First-principles data

| Formula | Symmetry | System | Theory | Result | experiment |
|---|---|---|---|---|---|
| Zr4InSiC2 | P-6m2 | - | DFT-r2SCAN | lattice constant a 3.347 angstrom; lattice parameter c 14.28 angstrom | - |
| Ge8SSe7 | Pm, #6 | As at the Se position (site 3 of 5), 1 in every 14 substituted | r²SCAN+rVV10 | lattice constant a 4.549 angstrom; b lattice parameter 7.489 angstrom; lattice parameter c 10.82 angstrom; avg. dopant–NN distance (3 neighbors) 2.512 angstrom; change in cell volume per atom -1.280 % | - |
| L12 CrPt3 | Pm-3m | Pd substituting for Cr, 12.5% Pd | DFT-r2SCAN | lattice constant a 3.899 angstrom; avg. dopant–NN distance (12 neighbors) 2.787 angstrom; change in cell volume per atom 0.237 % | - |
| Ca2Ni3Si4Zn | C222, #21 | Pd at the Ni position (4-fold site), 1 in every 9 substituted | DFT-r2SCAN | lattice constant a 5.657 angstrom; b lattice parameter 5.668 angstrom; lattice parameter c 9.740 angstrom; avg. dopant–NN distance (4 neighbors) 2.528 angstrom; change in cell volume per atom 1.153 % | - |
| Ba6Ni5O15 | R32, #155 | As at the Ni position (site 2 of 3), 1 in every 5 substituted | DFT-r2SCAN | lattice constant a 9.985 angstrom; lattice parameter c 12.83 angstrom; avg. dopant–NN distance (6 neighbors) 1.866 angstrom; change in cell volume per atom 1.925 % | - |
| C15 Cr2Ta | - | - | DFT-r2SCAN | lattice constant a 6.894 angstrom | a = 6.979 Å (C15) |
| V4AuC3 | P63/mmc | Ni substituting for Au, 25% Ni | DFT-r2SCAN | lattice constant a 2.913 angstrom; lattice parameter c 22.75 angstrom; avg. dopant–NN distance (12 neighbors) 2.732 angstrom; change in cell volume per atom -1.768 % | - |
| Ti6CoCu5 | Cmm2 | - | DFT-r2SCAN | lattice constant a 4.349 angstrom; b lattice parameter 13.04 angstrom; lattice parameter c 5.897 angstrom; mass density 6.595 g/cc; average nearest-neighbor distance ⟨d_NN⟩ 2.523 angstrom; minimum distance between any two atoms 2.456 angstrom | - |
| Ag2Au | Immm, #71 | - | DFT-r2SCAN | lattice constant a 2.899 angstrom; b lattice parameter 4.119 angstrom; lattice parameter c 8.711 angstrom; mass density 13.18 g/cc; average nearest-neighbor distance ⟨d_NN⟩ 2.899 angstrom; minimum distance between any two atoms 2.899 angstrom | - |
| AuCl4K5 | C2/m, #12 | Sr at the K position (next to 6 Cl), 1 in every 25 substituted | DFT-r2SCAN | lattice constant a 15.04 angstrom; b lattice parameter 4.468 angstrom; lattice parameter c 11.13 angstrom; avg. dopant–NN distance (6 neighbors) 2.928 angstrom; change in cell volume per atom 0.503 % | - |
| YGa4Al | Pmma | - | DFT-PBEsol | lattice constant a 6.017 angstrom; b lattice parameter 4.143 angstrom; lattice parameter c 8.737 angstrom | - |
| AuNb7 | P4/mmm, #123 | - | DFT-r2SCAN | lattice constant a 6.523 angstrom; lattice parameter c 3.365 angstrom | - |
| As2Cs2Li3Na | Pm, #6 | - | DFT-r2SCAN | lattice constant a 6.865 angstrom; b lattice parameter 4.634 angstrom; lattice parameter c 7.236 angstrom | - |
| La6NOSn2 | Fm-3m, #225 | - | DFT-r2SCAN | lattice constant a 10.16 angstrom | - |
| Cu2InGaO4 | Imm2 | Ge substituting for In, 1 in 4 | DFT-r2SCAN | lattice constant a 3.107 angstrom; b lattice parameter 23.03 angstrom; lattice parameter c 5.392 angstrom; avg. dopant–NN distance (6 neighbors) 1.974 angstrom; change in cell volume per atom -1.657 % | - |
| Hf5S6Te4 | P3m1, #156 | Se at the S position (site 2 of 6), 1 in every 18 substituted | r²SCAN+D3(BJ) | lattice constant a 3.754 angstrom; lattice parameter c 31.43 angstrom; avg. dopant–NN distance (3 neighbors) 2.689 angstrom; change in cell volume per atom 0.467 % | - |
| AgPd6Pt | P4/mmm, #123 | - | DFT-r2SCAN | lattice constant a 3.930 angstrom; lattice parameter c 7.905 angstrom; mass density 12.81 g/cc; average nearest-neighbor distance ⟨d_NN⟩ 2.771 angstrom; average distance d_avg from Ag to the 12 nearest atoms 2.797 angstrom | - |
| cinnabar-type mercuric oxide | - | H at the O position, 16.7% H doping | r²SCAN+D3(BJ) | lattice constant a 3.496 angstrom; lattice parameter c 9.206 angstrom; avg. dopant–NN distance (2 neighbors) 1.805 angstrom; change in cell volume per atom -0.518 % | - |
| BrClSr | Pm, #6 | - | DFT-r2SCAN | lattice constant a 5.661 angstrom; b lattice parameter 4.701 angstrom; lattice parameter c 7.595 angstrom | - |
| Ag9In2Zn | P4/mmm, #123 | Cd at the In position, 1 in every 4 substituted | DFT-r2SCAN | lattice constant a 4.158 angstrom; lattice parameter c 12.25 angstrom; avg. dopant–NN distance (12 neighbors) 2.945 angstrom; change in cell volume per atom -0.390 % | - |
| Ba3LaO9Sn2 | P-3m1, #164 | - | DFT-r2SCAN | lattice constant a 6.043 angstrom; lattice parameter c 7.535 angstrom | - |
| Pd2Si | P4/nmm | Al substituting for Si, 1 in 8 | DFT-r2SCAN | lattice constant a 3.749 angstrom; lattice parameter c 6.270 angstrom; avg. dopant–NN distance (9 neighbors) 2.612 angstrom; change in cell volume per atom 0.323 % | - |
| Zr2CrZn | P4/mmm | Ni substituting for Cr, 1 in 8 | DFT-r2SCAN | lattice constant a 3.281 angstrom; lattice parameter c 6.805 angstrom; change in cell volume per atom 3.353 % | - |
| Y2IrSi2 | C2/m | Ag substituting for Ir, 1 in 6 | DFT-r2SCAN | lattice constant a 10.58 angstrom; b lattice parameter 4.229 angstrom; lattice parameter c 10.08 angstrom; avg. dopant–NN distance (4 neighbors) 2.617 angstrom; change in cell volume per atom 0.854 % | - |
| SnTi3 | Pm-3n, #223 | Cd at the Sn position, 1 in every 8 substituted | DFT-r2SCAN | lattice constant a 5.224 angstrom; avg. dopant–NN distance (12 neighbors) 2.922 angstrom; change in cell volume per atom -0.173 % | - |
| L12 Pt3V | - | - | DFT-r2SCAN | lattice constant a 3.898 angstrom | a = 3.879 Å (diffraction) |
| Ca2Ir4ZnGe3 | C222 | - | DFT-r2SCAN | lattice constant a 5.903 angstrom; b lattice parameter 5.907 angstrom; lattice parameter c 10.23 angstrom | - |
| Mg2NS5Zn4 | Cm, #8 | short dopant–dopant distance | DFT-r2SCAN | lattice constant a 10.51 angstrom; b lattice parameter 7.559 angstrom; lattice parameter c 11.39 angstrom; closest separation of the N atom pair 3.451 angstrom | - |
| S3SeSn2 | P3m1, #156 | - | r²SCAN+D3(BJ) | lattice constant a 3.702 angstrom; lattice parameter c 12.05 angstrom | - |
| Cu2La2O5 | C2/m, #12 | - | DFT-r2SCAN | lattice constant a 13.10 angstrom; b lattice parameter 4.038 angstrom; lattice parameter c 5.089 angstrom; mass density 6.378 g/cc; average nearest-neighbor distance ⟨d_NN⟩ 2.023 angstrom; β (conventional cell) 110.3 ° | - |
| Ni4RhTa | F-43m, #216 | - | DFT-r2SCAN | lattice constant a 6.587 angstrom | - |
| Ag2LaY | Fm-3m, #225 | Li at the Ag position, 1 in every 16 substituted | DFT-r2SCAN | lattice constant a 7.463 angstrom; avg. dopant–NN distance (8 neighbors) 3.281 angstrom; change in cell volume per atom 0.378 % | - |